ZrNBr (R-3m): calculated and measured properties

### Lattice constant c
| source | value | notes |
|---|---|---|
| PBE+D3(BJ) | 29.2 Å | calculated |
| r²SCAN+D3(BJ) | 29.28 Å | calculated |
| experiment | 29.2 Å | 270 K, powder neutron diffraction |
| experiment | 29.27 Å | single crystal, single-crystal X-ray diffraction |

### Lattice constant a
| source | value | notes |
|---|---|---|
| PBE+D3(BJ) | 3.635 Å | calculated |
| r²SCAN+D3(BJ) | 3.64 Å | calculated |
| experiment | 3.64 Å | single crystal, single-crystal X-ray diffraction |